DFT results

At the GGA-PBEsol level, β-cesium lead iodide shows a bulk modulus of 17 GPa. Experiment gives CsPbI3 (Pnma) a bulk modulus of 14 GPa (powder, synchrotron XRD in a diamond anvil cell).

According to r2SCAN meta-GGA, plutonium monotelluride [Pm-3m] has a bulk modulus of 61 GPa. As measured, PuTe (Fm-3m) has a bulk modulus of 34 GPa (high-pressure X-ray diffraction).

According to HSE06 hybrid DFT, CaCdV2O7 [C2] has a bulk modulus of 85 GPa.

At the Tersoff (force field) level, Ge [P43212] shows a bulk modulus of 33 GPa. In experiments on it, the bulk modulus is 76 GPa (Ge-III, st12, pressure derivative fixed at 5, compression).

According to PET-OMat-S (machine-learned potential), Sn3Ge7 [I-4m2] has a bulk modulus of 48 GPa.

At the SevenNet-l3i5 (machine-learned potential) level, Ta5CoRu5Pt [Imm2] shows a bulk modulus of 251 GPa.

At the MACE-MPA-0 (machine-learned potential) level, Mg7SnO8 [R-3m] shows a bulk modulus of 141 GPa.

At the PET-OMat-S (machine-learned potential) level, Pt5Ru [Cmmm] shows a bulk modulus of 240 GPa.

According to SevenNet-l3i5 (machine-learned potential), PuS [Pm-3m] has a bulk modulus of 46 GPa. In the lab, PuS (Fm-3m) shows a bulk modulus of 119 GPa.

At the r2SCAN meta-GGA level, NbMnNiAl [F-43m] shows a bulk modulus of 203 GPa.

At the MACE-MPA-0 (machine-learned potential) level, CeReIn5 [P4/mmm] shows a bulk modulus of 72 GPa.

At the GGA-PBEsol level, Zr2MoSi2 [C2/m] shows a bulk modulus of 162 GPa.

At the r2SCAN meta-GGA level, ZrVCu2Si4 [P4mm] shows a bulk modulus of 151 GPa.

According to MACE-MPA-0 (machine-learned potential), LiTaO2 [P63/mmc] has a bulk modulus of 172 GPa.

According to PET-OMat-S (machine-learned potential), AlFeO3 [R-3c] has a bulk modulus of 152 GPa.

According to PET-OMAD-S (machine-learned potential), V3CAs [Cmcm] has a bulk modulus of 192 GPa.

At the SevenNet-0 (machine-learned potential) level, Fe5Pt3 [C2/m] shows a bulk modulus of 111 GPa.

At the PET-OMat-S (machine-learned potential) level, Zn2HgSe3 [P1] shows a bulk modulus of 43 GPa.

According to MACE-MPA-0 (machine-learned potential), In2PbMnCl6 [R-3] has a bulk modulus of 24 GPa.

At the PET-OMat-S (machine-learned potential) level, Ru6Rh4CuNi [P3m1] shows a bulk modulus of 248 GPa.

At the HSE06 hybrid DFT level, Ba2PtCu [R3m] shows a bulk modulus of 18 GPa.

At the SevenNet-0 (machine-learned potential) level, Ca3RuFe2O9 [P4/mmm] shows a bulk modulus of 135 GPa.

At the SevenNet-0 (machine-learned potential) level, SnGe2Si2 [Imm2] shows a bulk modulus of 60 GPa.

According to PET-MAD-S 1.6 (machine-learned potential), calcium thioaluminate [I4/m] has a bulk modulus of 28 GPa.

At the PET-MAD-S 1.6 (machine-learned potential) level, Ag2CdSiSe4 [I-42m] shows a bulk modulus of 52 GPa.

At the MACE-MPA-0 (machine-learned potential) level, GaFe [Pm-3m] shows a bulk modulus of 112 GPa.

At the MACE-MPA-0 (machine-learned potential) level, TiVFeCo [F-43m] shows a bulk modulus of 161 GPa.

At the r2SCAN meta-GGA level, pyrite-type nickel diphosphide shows a bulk modulus of 157 GPa.

At the HSE06 hybrid DFT level, TiPt2Al [P4/mmm] shows a bulk modulus of 212 GPa.

At the MACE-MPA-0 (machine-learned potential) level, Rb2MgH4 [I4/mmm] (on the lattice of Cs2MgH4) shows a bulk modulus of 15 GPa.

According to EAM (force field), Al5PtPd2 [I4/mmm] has a bulk modulus of 129 GPa.

At the GGA-PBEsol level, Cs2LaRuO6 [Fm-3m] shows a bulk modulus of 113 GPa.